DFT results

Mn6PtAl2 (P-62m), under 10 GPa pressure by GGA-PBEsol (remark: doubtful) => volume 11 Å³/atom
CdSnF6 (R-3), +4.5% (0001) biaxial strain by LDA (remark: doubtful: it relaxed to a cell whose proportions differ from the given one's by over 8%) => volume 14 Å³/atom; vs measured: unstrained CdSnF6 (R-3): volume = 15.06 Å³/atom (diffraction)
L1₁-ordered PtCu, uniaxial [0001] strain of -1% by MEAM (force field) => volume 14 Å³/atom
ordered In0.5Ga0.25Al0.25N (P3m1) by PET-OMAD-S (machine-learned potential) => volume 13 Å³/atom